Simulation summary

Ru7B6P (space group P-6, hexagonal) by r2SCAN meta-GGA -> volume 10.6 Å³/atom
TlTeO3F3 (space group R3) by r²SCAN+rVV10 -> energy of formation -1.44 eV/atom
CaZr3Co2Si4 (space group Cm, monoclinic) by r2SCAN meta-GGA -> density 5.42 g/cm³, energy above competing phases 93 meV/atom, cohesive energy 5.45 eV/atom, states at Fermi level 0.47 per eV per atom
ordered Ga0.75Al0.25N (space group Pm, monoclinic) by r2SCAN meta-GGA -> energy of formation -0.89 eV/atom
Li2OsNbO6 (space group Pnn2, orthorhombic) by r2SCAN meta-GGA -> net moment 0.00 μB/atom
ThNi (space group Pnma, orthorhombic) by DFT (PBE) -> volume 21.6 Å³/atom; vs experiment: volume 21.61 Å³/atom (diffraction)
RbScSe2 (space group R-3m, rhombohedral) by HSEsol -> volume 26.7 Å³/atom
Tl3Ta3O6(BO3)2 (space group P-62m, hexagonal) by r2SCAN meta-GGA -> electronic permittivity by r2SCAN 4.93